Computed values

r²SCAN+rVV10 predicts that AlNaBr4 (I-42m) has a lowest optical vibration of 38 cm⁻¹, a highest vibration at Γ, with the longitudinal shift of 431 cm⁻¹ and a frequency of Na in step with its own copies of 100 cm⁻¹.
HSE06 predicts that MgCaSi (Pnma) has a calculated least direct gap of 0.33 eV. Experiment gives MgCaSi (Pnma) a band gap of 0.26 eV (photoemission).
PBEsol gives half-Heusler AuLiSb a formation energy of -0.47 eV/atom.
r²SCAN gives TiSb (P6/mmm) a resistivity at 300 K of a square wire 8 nm wide in r2SCAN of 51.3 μΩ cm.
r²SCAN gives BiSb2Te (R-3m) a density of 7.62 g/cm³, an energy above competing phases of 185 meV/atom, a cohesive energy of 2.34 eV/atom and a states at Fermi level of 0.66 per eV per atom.
HSE06 predicts that double perovskite NbScCa2O6 has a calculated band gap of 4.91 eV.
r²SCAN+rVV10 gives CsYZnSe3 (Cmcm) a density of 4.90 g/cm³, an energy above competing phases of -27 meV/atom and a cohesive energy of 4.15 eV/atom. When CsYZnSe3 (Cmcm) is measured, the density is 4.864 g/cm³ (orthorhombic, single crystal, 153 K, X-ray density).
HSE06 predicts that Sn3BO3F3 (R3) has a calculated least direct gap of 3.52 eV.
HSE06 predicts that monoclinic WY2O6 has a magnetic moment of 0.00 μB/atom.
linear response in PBEsol gives Be2PdRh (Fm-3m) an electron-phonon coupling λ of 0.14.
r²SCAN predicts that TiZrO4 (Pc) has a volume of 10.8 Å³/atom.
r²SCAN gives AuLiF6 (R-3) a volume of 12.1 Å³/atom.
r²SCAN, of the electrons alone, at long wavelengths predicts that MgSrF4 (Cmcm) has a refractive index of 1.444 and a birefringence of 0.026.
HSE06+D3 predicts that NiAs-type MnSe (P63/mmc) has a largest atomic moment of 4.40 μB, a magnetisation of 0.00 T and a lead of parallel spins over the best other order of -161 meV per magnetic atom.
r²SCAN gives Pt3K2O4 (R-3m) a volume of 18.6 Å³/atom.
linear response in PBEsol gives Al2Ga2Ca (I4/mmm) an electron-phonon coupling λ of 0.45.
r²SCAN predicts that Nb2TiSr3O10 (Cmcm) has a highest vibration at Γ, without the longitudinal shift of 845 cm⁻¹.
r²SCAN+rVV10 predicts that CoMgGe (P4/nmm) has a density of 5.74 g/cm³, an energy above competing phases of 2 meV/atom, a cohesive energy of 3.84 eV/atom and a states at Fermi level of 0.41 per eV per atom.
an optimally tuned hybrid (PBE-based) gives matlockite PbClF a tuned share of exact exchange at short range of 35.6 % and a spread of the Wannier function that it's tuned on of 2.22 Å².
r²SCAN predicts that ZnCa2N2 (I4/mmm) has an electron effective mass of 1.24 m_e.
DD-r²SCANH with spin-orbit coupling gives ZrHfBa2O6 (P4/mmm) a calculated band gap of 5.75 eV.
HSE06 gives ilmenite-type SnMgO3 a magnetic moment of 0.00 μB/atom.
HSE06 gives RbBiS2 (R-3m) a calculated band gap of 1.99 eV. Experiment gives it a band gap of 1.36 eV (300 K, thermal gap).
r²SCAN, of the electrons alone, at long wavelengths predicts that ZrSrO3 (P4mm) has a refractive index of 2.040 and a birefringence of 0.011.
r²SCAN predicts that La2GeF2 (P-3m1) has a static dielectric constant of 30.5.
r²SCAN predicts that Rb2Ca(TeO3)2 (R-3m) has an electron effective mass of 2.06 m_e.
r²SCAN with spin-orbit coupling, by independent particles and with the shift to HSE06's gap, at long wavelengths predicts that SeBr2Cl2 (I-42m) (gap: HSE06, wavelength: 589, thickness: 500) has a long-wave refractive index by independent particles with spin-orbit coupling of 2.32 and a long-wave birefringence by independent particles with spin-orbit coupling of 0.145.
r²SCAN+rVV10, at 0 K, by one route predicts that KHTeO3 (P21) has a spontaneous polarisation of 46.5 μC/cm².
HSE06 predicts that tetragonal SnPbF4 (P4/nmm) has a magnetic moment of 0.00 μB/atom.
r²SCAN gives Cu4BaRaAs4 (P4/mmm) a magnetic moment of 0.00 μB/atom.
r²SCAN gives Sn4SrAs5 (R-3m) a magnetic moment of 0.00 μB/atom.
HSE06 predicts that ThPbI6 (P312) has a calculated least direct gap of 4.02 eV.